Simulation summary

Within PBEsol, Fe3Al (Fm-3m) is found to have a plasma energy (carriers by spin, majority) of 3.0 eV, a states at Fermi level (carriers by spin, majority) of 0.21 per eV per atom, an electron phonon coupling lambda (carriers by spin, majority) of 0.17, a transport electron phonon coupling (carriers by spin, majority) of 0.16, a plasma energy (carriers by spin, minority) of 2.6 eV and a states at Fermi level (carriers by spin, minority) of 0.46 per eV per atom. Within PBEsol + spin-orbit coupling, Co2Si-type Pd2Sn is found to have a plasma energy of 4.7 eV, a root mean square Fermi speed of 0.60 ×10⁶ m/s, a coupling weighted logarithmic mean phonon energy of 9.0 meV, a coupling weighted root mean square phonon energy of 12 meV, a lambda times mean square phonon energy of 50 meV² and a phonon energy below which half of lambda lies of 9.4 meV. Within r2SCAN, TbCo2Si2 (#139) is found to have a plasma energy of 4.1 eV, a root mean square Fermi speed of 0.47 ×10⁶ m/s, a coupling weighted logarithmic mean phonon energy of 24 meV, a coupling weighted root mean square phonon energy of 31 meV, a lambda times mean square phonon energy of 170 meV² and a phonon energy below which half of lambda lies of 25 meV. A15 Mo3Sn (Pm-3n) was studied in PBEsol + spin-orbit coupling, where its plasma energy equals 5.2 eV, its root mean square Fermi speed equals 0.53 ×10⁶ m/s, its states of both spins at Fermi level equals 0.58 per eV per atom, its electron phonon coupling lambda equals 0.44, its transport electron phonon coupling equals 0.43 and its phonon energy below which half of the transport coupling lies equals 22 meV. LaPd2Ga3 (P6/mmm) was studied in r2SCAN, where its plasma energy equals 5.7 eV, its root mean square Fermi speed equals 0.78 ×10⁶ m/s, its coupling weighted logarithmic mean phonon energy equals 12 meV, its coupling weighted root mean square phonon energy equals 13 meV, its lambda times mean square phonon energy equals 91 meV² and its phonon energy below which half of lambda lies equals 11 meV. Within r2SCAN, YZr4N4 (#87) is found to have a plasma energy of 4.1 eV, a root mean square Fermi speed of 0.53 ×10⁶ m/s, a coupling weighted logarithmic mean phonon energy of 33 meV, a coupling weighted root mean square phonon energy of 41 meV, a lambda times mean square phonon energy of 930 meV² and a phonon energy below which half of lambda lies of 28 meV. Sm3Rh2 (#148) was studied in r2SCAN, where its plasma energy equals 1.9 eV, its root mean square Fermi speed equals 0.25 ×10⁶ m/s, its states of both spins at Fermi level equals 0.57 per eV per atom, its electron phonon coupling lambda equals 0.53, its transport electron phonon coupling equals 0.52 and its phonon energy below which half of the transport coupling lies equals 7.9 meV. Within r2SCAN, LaPdHg (P-62m) is found to have a plasma energy (a) of 3.0 eV and a plasma energy (c) of 4.3 eV. Within r2SCAN, SrNi3Ge2 (P63/mmc) is found to have a plasma energy (a) of 5.9 eV and a plasma energy (c) of 1.2 eV. Hf2Pd (I4/mmm) was studied in PBEsol + spin-orbit coupling, where its plasma energy equals 4.6 eV, its root mean square Fermi speed equals 0.53 ×10⁶ m/s, its states of both spins at Fermi level equals 0.56 per eV per atom, its electron phonon coupling lambda equals 0.33, its transport electron phonon coupling equals 0.32 and its phonon energy below which half of the transport coupling lies equals 11 meV. Within r2SCAN, ZrMoSi (#62) is found to have a plasma energy (a) of 3.3 eV, a plasma energy (b) of 2.6 eV and a plasma energy (c) of 3.0 eV. Within r2SCAN, CaNiIn4 (#63) is found to have a plasma energy of 5.1 eV, a root mean square Fermi speed of 0.82 ×10⁶ m/s, a states of both spins at Fermi level of 0.33 per eV per atom, an electron phonon coupling lambda of 0.31, a transport electron phonon coupling of 0.31 and a phonon energy below which half of the transport coupling lies of 11 meV. Within r2SCAN, Sc4RhGa12 (#229) is found to have a plasma energy of 4.0 eV, a root mean square Fermi speed of 0.65 ×10⁶ m/s, a states of both spins at Fermi level of 0.25 per eV per atom, an electron phonon coupling lambda of 0.33, a transport electron phonon coupling of 0.33 and a phonon energy below which half of the transport coupling lies of 17 meV. Within r2SCAN, Ba3GaAlGe2 (#44) is found to have a plasma energy (a) of 2.9 eV, a plasma energy (b) of 2.1 eV and a plasma energy (c) of 0.67 eV. Within r2SCAN, LiPdIn2 (#225) is found to have a plasma energy of 7.0 eV, a root mean square Fermi speed of 1.14 ×10⁶ m/s, a states of both spins at Fermi level of 0.26 per eV per atom, an electron phonon coupling lambda of 0.40, a transport electron phonon coupling of 0.41 and a phonon energy below which half of the transport coupling lies of 9.0 meV. RhAuZn2 (#123) was studied in r2SCAN, where its plasma energy (a) equals 4.4 eV and its plasma energy (c) equals 5.6 eV. Pd5InAs (P4/mmm) was studied in r2SCAN, where its plasma energy equals 3.3 eV, its root mean square Fermi speed equals 0.67 ×10⁶ m/s, its coupling weighted logarithmic mean phonon energy equals 13 meV, its coupling weighted root mean square phonon energy equals 16 meV, its lambda times mean square phonon energy equals 28 meV² and its phonon energy below which half of lambda lies equals 14 meV. Within PBEsol + spin-orbit coupling, CaAuIn2 (#63) is found to have a plasma energy of 4.3 eV, a root mean square Fermi speed of 0.73 ×10⁶ m/s, a states of both spins at Fermi level of 0.31 per eV per atom, an electron phonon coupling lambda of 0.26, a transport electron phonon coupling of 0.26 and a phonon energy below which half of the transport coupling lies of 10 meV. Within r2SCAN, NbNiAs (#62) is found to have a plasma energy of 2.1 eV, a root mean square Fermi speed of 0.43 ×10⁶ m/s, a coupling weighted logarithmic mean phonon energy of 17 meV, a coupling weighted root mean square phonon energy of 20 meV, a lambda times mean square phonon energy of 44 meV² and a phonon energy below which half of lambda lies of 18 meV. Within r2SCAN, YIr3B2 (#191) is found to have a plasma energy of 4.4 eV, a root mean square Fermi speed of 0.57 ×10⁶ m/s, a states of both spins at Fermi level of 0.30 per eV per atom, an electron phonon coupling lambda of 0.98, a transport electron phonon coupling of 1.09 and a phonon energy below which half of the transport coupling lies of 7.4 meV. Zr6GaBi2 (#189) was studied in r2SCAN, where its plasma energy (a) equals 1.3 eV and its plasma energy (c) equals 2.6 eV. CaIr2Ge2 (#139) was studied in r2SCAN, where its plasma energy equals 4.3 eV, its root mean square Fermi speed equals 0.72 ×10⁶ m/s, its states of both spins at Fermi level equals 0.25 per eV per atom, its electron phonon coupling lambda equals 0.24, its transport electron phonon coupling equals 0.25 and its phonon energy below which half of the transport coupling lies equals 14 meV. Sc2TiN3 (#139) was studied in r2SCAN, where its plasma energy (a) equals 5.0 eV and its plasma energy (c) equals 5.0 eV. Within r2SCAN, CaC6 (R-3m) is found to have a plasma energy of 6.1 eV, a root mean square Fermi speed of 0.86 ×10⁶ m/s, a states of both spins at Fermi level of 0.20 per eV per atom, an electron phonon coupling lambda of 0.85, a transport electron phonon coupling of 0.89 and a phonon energy below which half of the transport coupling lies of 26 meV. Measurements on it find an electron–phonon coupling constant of 0.6 (by McMillan's formula, McMillan formula).